Task: estimate the revPBE+D3 result for calcium metavanadate (C2/m) (remark: it relaxed far from the starting structure).
Answer: volume 12 Å³ per atom

Task: estimate the AM05 result for LiCu3TiS4 (P-43m).
Answer: volume 18 Å³ per atom

Experimentally, Ag2Mo2O7 (P-1) has a volume of 13.37 Å³/atom (diffraction).
Q: What does PBE give for Ag2Mo2O7 (P-1) (remark: it relaxed far from the starting structure)?
A: The volume is 15 Å³ per atom.

Q: What does r2SCAN-L give for tetragonal Nb5Ge3?
A: The volume is 17 Å³ per atom.

Q: What does MS2 give for Heusler Ni2HfAl?
A: The volume is 14 Å³ per atom.

When OsSb2 (Pnnm) is measured, the volume is 21.24 Å³/atom (298 K, diffraction).
Q: What does OFR2 give for osmium diantimonide (Pnnm)?
A: The volume is 21 Å³ per atom.

Experimentally, Pr2Te4O11 (C2/c) has a volume of 14.89 Å³/atom (diffraction).
Q: What does rev-vdW-DF2 give for Pr2Te4O11 (C2/c)?
A: The volume is 15 Å³ per atom.

Experiment gives Cs2NaFeCl6 (Fm-3m) a volume of 27.64 Å³/atom (300 K, diffraction).
Task: estimate the HSE06 result for double perovskite cesium sodium iron chloride (Fm-3m).
Answer: volume 29 Å³ per atom

In the lab, SnS (Pnma) shows a volume of 24.31 Å³/atom (diffraction).
Q: What does PBE+D3 give for α-tin monosulfide?
A: The volume is 24 Å³ per atom.

Experiment gives YGa (Cmcm) a volume of 23.79 Å³/atom (diffraction).
Task: estimate the PBE0 result for YGa (Cmcm).
Answer: volume 24 Å³ per atom

Task: estimate the optB86b-vdW result for chalcopyrite cadmium silicon arsenide.
Answer: volume 24 Å³ per atom

In the lab, RbSc(SeO3)2 (P63mc) shows a volume of 16.57 Å³/atom (298 K, diffraction).
Task: estimate the revTPSS result for RbSc(SeO3)2 (P63mc).
Answer: volume 17 Å³ per atom

In experiments on PbWO4 (I41/a), the volume is 14.91 Å³/atom (1 K, diffraction).
Q: What does vdW-DF-cx give for stolzite (lead tungstate)?
A: The volume is 15 Å³ per atom.

In the lab, GaAs (F-43m) shows a volume of 22.59 Å³/atom (diffraction).
Task: estimate the MACE-MPA-0 (a learned potential that was trained on PBE), at its own relaxed structure and not DFT's result for cubic gallium arsenide.
Answer: volume 24 Å³ per atom

In experiments on Tl3TaS4 (I-43m), the volume is 28.20 Å³/atom (diffraction).
Q: What does r2SCANh give for Tl3TaS4 (I-43m)?
A: The volume is 29 Å³ per atom.

In experiments on Ba4Au3Ge20 (Pm-3n), the volume is 23.32 Å³/atom (diffraction).
Q: What does PBE+D3 give for Ba4Au3Ge20 (Pm-3n)?
A: The volume is 24 Å³ per atom.

In experiments on RbCl (Fm-3m), the volume is 35.63 Å³/atom (diffraction).
Task: estimate the AFQMC result for rock salt rubidium chloride (Fm-3m) (lattice parameters and atomic positions from r2SCAN+rVV10) (remark: in a supercell of 8 atoms, carried to the infinite crystal by the RPA).
Answer: volume 35 Å³ per atom

In experiments on LaOCl (P4/nmm), the volume is 19.46 Å³/atom (diffraction).
Q: What does rev-vdW-DF2 give for tetragonal lanthanum oxychloride (P4/nmm)?
A: The volume is 19 Å³ per atom.

In the lab, Pb2O3 (P21/c) shows a volume of 15.28 Å³/atom (diffraction).
Task: estimate the HSE06+D3 result for lead sesquioxide (P21/c).
Answer: volume 15 Å³ per atom

Experimentally, CaTe2O5 (P21/c) has a volume of 16.87 Å³/atom (293 K, diffraction).
Task: estimate the HSE06 result for CaTe2O5 (P21/c).
Answer: volume 17 Å³ per atom

Experimentally, Mn2O3 (Pbca) has a volume of 10.44 Å³/atom (diffraction).
Task: estimate the PBEsol result for manganese(III) oxide (Pbca).
Answer: volume 10 Å³ per atom

Measurements on Ca(OH)2 (P-3m1) find a volume of 10.84 Å³/atom (83 K, diffraction).
Task: estimate the PBE+D3 result for calcium hydroxide (P-3m1).
Answer: volume 11 Å³ per atom

Q: What does PBE give for Ba2GaSe4 (P21/c)?
A: The volume is 32 Å³ per atom.

As measured, TiRu (Pm-3m) has a volume of 14.47 Å³/atom (diffraction).
Task: estimate the rVV10 result for B2 TiRu (Pm-3m).
Answer: volume 15 Å³ per atom

As measured, LaAg (Pm-3m) has a volume of 26.58 Å³/atom (diffraction).
Task: estimate the RPBE result for CsCl-type LaAg (Pm-3m).
Answer: volume 29 Å³ per atom

As measured, ZrI3 (P63/mcm) has a volume of 37.78 Å³/atom (diffraction).
Q: What does optB88-vdW give for zirconium triiodide (Pmmn)?
A: The volume is 38 Å³ per atom.

In the lab, Pd(IO3)2 (Pbca) shows a volume of 14.76 Å³/atom (293 K, diffraction).
Q: What does rVV10 give for palladium iodate (Pbca)?
A: The volume is 15 Å³ per atom.

As measured, Ag2SO4 (Fddd) has a volume of 13.40 Å³/atom (diffraction).
Q: What does AM05 give for orthorhombic silver sulfate (Fddd)?
A: The volume is 15 Å³ per atom.

In the lab, IrAs3 (Im-3) shows a volume of 18.97 Å³/atom (diffraction).
Task: estimate the BEEF-vdW result for iridium triarsenide (Im-3).
Answer: volume 20 Å³ per atom

Experimentally, CdSe (P63mc) has a volume of 28.05 Å³/atom (diffraction).
Task: estimate the r2SCAN-L result for wurtzite CdSe (P63mc).
Answer: volume 29 Å³ per atom

Task: estimate the optB86b-vdW result for CsCl-type IrAl.
Answer: volume 14 Å³ per atom

As measured, Ba2ZnSi2O7 (C2/c) has a volume of 14.81 Å³/atom (293 K, diffraction).
Q: What does r2SCAN+D4 give for Ba2ZnSi2O7 (C2/c)?
A: The volume is 15 Å³ per atom.